rev-vdW-DF2 predicts that PtSSe [P63mc] has an average volume per atom of 20.4 Å³/atom.

hybrid DFT (HSE06) gives MgPtGa [P-62m] a calculated E<sub>g</sub> of 0.00 eV.

evGW0@PBEsol gives silver dithionate [P2<sub>1</sub>/m, #11] a calculated E<sub>g</sub> of 2.82 eV.

vdW-DF2 gives Sc<sub>2</sub>Hg<sub>3</sub>Sb<sub>4</sub> [P-43m, #215] (uniaxial strain ∥ [110]: +2.4%) a calculated minimum direct band gap of 0.591 eV.

DFT (PBEsol) gives OsBi<sub>6</sub>O<sub>12</sub> [R-3, #148] an average volume per atom of 14.8 Å³/atom.

hybrid DFT (HSE06) predicts that IrCuHgGa [I-4m2, #119] has a calculated E<sub>g</sub> of 0.00 eV.

hybrid DFT (HSE06) predicts that cesium bismuthide [P6<sub>3</sub>/mmc, #194] (using the Fr<sub>3</sub>Bi cell parameters) has a calculated minimum direct band gap of 0.407 eV.

hybrid DFT (HSE06) predicts that silver [Fm-3m, #225] (+1.5% isotropic strain within the (111) plane) has a calculated E<sub>g</sub> of 0.00 eV. Experiment gives unstrained Ag (Fm-3m) a band gap of 0 eV (a metal, no gap).

HSE06+D3 gives H<sub>8</sub>TiN<sub>2</sub>F<sub>6</sub> [P-3m1, #164] (P = 2 GPa) a lattice parameter a of 5.816 Å, a cell length c of 4.593 Å, a ρ of 2.443 g/cm³, an average nearest-neighbor distance ⟨d<sub>NN</sub>⟩ of 1.368 Å, a minimum distance from F to its nearest neighbors of 1.865 Å and a d<sub>max</sub> from F to its first coordination shell of 2.328 Å. In the lab, H8TiN2F6 (P-3m1) at ambient pressure shows a = 5.92, c = 4.702 Å (diffraction).

PET-OMat-S (machine-learned potential) predicts that Ti<sub>3</sub>In<sub>2</sub> [R-3m, #166] has a C<sub>44</sub> of 49.50 GPa, a Voigt-Reuss-Hill Poisson ratio ν<sub>VRH</sub> of 0.338, a polycrystalline longitudinal sound velocity of 4.669 km s⁻¹, a polycrystalline transverse sound velocity of 2.311 km s⁻¹ and a Debye temperature (elastic) of 288.8 K.

MACE-MPA-0 (machine-learned potential) predicts that CoInAl2 [Cmcm] (remark: doubtful: it relaxed to a cell whose proportions differ from the given one's by over 8%) has an average volume per atom of 16.0 Å³/atom.

GFN1-xTB (tight binding) gives TiMo<sub>2</sub>TaSe<sub>8</sub> [P-6m2, #187] (remark: doubtful: it relaxed to a cell whose proportions differ from the given one's by over 8%; without LO-TO splitting) a highest optical phonon frequency at Γ of 284 cm⁻¹.

non-SCC DFTB (tight binding) gives silica [Ia-3d, #230] an average volume per atom of 16.4 Å³/atom. Experiment gives SiO2 (P3221) a volume of 12.54 Å³/atom (diffraction).

revTPSS gives RbReO<sub>3</sub>Cl [P2<sub>1</sub>/m, #11] (remark: doubtful: it includes the strain energy of another functional's geometry) a formation energy of -1.34 eV atom⁻¹.

r2SCAN+D4 gives Cs2UO2Cl4 [C2/m] (+2.25% biaxial strain in the (001) plane, other dimensions held) a calculated minimum direct band gap of 2.569 eV.

DFT (r2SCAN) gives Ca2AlTaO6 [Fm-3m] (remark: doubtful) an orientationally averaged effective hole mass (harmonic average) of 1.138 mₑ.